How well do first-principles methods describe CsCaCO3F (P-62m)?

Lattice constant a: calculated: DFT-r2SCAN 9.3 Å | experiment: 9.3 Å
Volume: calculated: DFT-r2SCAN 16.16 Å³/atom | experiment: 16.19 Å³/atom (293 K, diffraction)
Lattice constant c: calculated: DFT-r2SCAN 4.558 Å | experiment: 4.54 Å